Calculated properties

* monoclinic Sn2HfGeN4 [Cm], ε = +3% along [010], all other strain components zero: r2SCAN (remark: without LO-TO splitting) highest Γ-point phonon frequency 757 cm^-1
* CaCdGe [P4/nmm]: PET-MAD-S 1.6 (machine-learned potential) (remark: without LO-TO splitting) highest Γ-point phonon frequency 186 cm^-1
* ScSn [Cmcm]: r2SCAN (remark: without LO-TO splitting) highest Γ-point phonon frequency 228 cm^-1
* hexagonal InFeO3: r2SCAN (remark: not the ground state; without LO-TO splitting) highest Γ-point phonon frequency 641 cm^-1
* cubic Mg2Ag6B [Fm-3m]: LDA (remark: without LO-TO splitting) highest Γ-point phonon frequency 534 cm^-1
* cubic Ca2ZnGa [Fm-3m]: r2SCAN (remark: without LO-TO splitting) highest Γ-point phonon frequency 196 cm^-1
* tetragonal ZnSnBi2 [I-42d], -1.5% [001] uniaxial strain: r2SCAN (remark: without LO-TO splitting) highest Γ-point phonon frequency 170 cm^-1
* tetragonal niobium digermanide (NbGe2) [I4/mmm]: MACE-MPA-0 (machine-learned potential) (remark: without LO-TO splitting) highest Γ-point phonon frequency 207 cm^-1
* tetragonal PtNi2Si3 [P4/mmm]: BEEF-vdW (remark: without LO-TO splitting) highest Γ-point phonon frequency 320 cm^-1
* hexagonal BaRh2Mg3 [P6/mmm]: SevenNet-0 (machine-learned potential) (remark: doubtful: it relaxed to a cell whose proportions differ from the given one's by over 8%; without LO-TO splitting) highest Γ-point phonon frequency 321 cm^-1
* FeB-type hafnium monosilicide, +3.38% [010]/[100] shear strain: PBEsol (remark: without LO-TO splitting) highest Γ-point phonon frequency 418 cm^-1
* tetragonal ZrTiZn [P4/nmm]: HSE06 (remark: without LO-TO splitting) highest Γ-point phonon frequency 291 cm^-1
* trigonal LuAlWO6 [P312]: PBEsol (remark: without LO-TO splitting) highest Γ-point phonon frequency 810 cm^-1
* tetragonal NbAu3 [P4/nmm]: r2SCAN (remark: without LO-TO splitting) highest Γ-point phonon frequency 173 cm^-1
* monoclinic SrTeF6 [C2/m]: r2SCAN (remark: without LO-TO splitting) highest Γ-point phonon frequency 562 cm^-1
* rhombohedral bismuth(III) selenide [R-3m], ε = +2.4% along [11-20], all other strain components zero: GFN1-xTB (tight binding) (remark: without LO-TO splitting) highest Γ-point phonon frequency 205 cm^-1 [observed: Bi2Se3 (R-3m): highest zone-centre phonon 178 cm⁻¹ (at 4 K, by Raman scattering, on a single crystal)]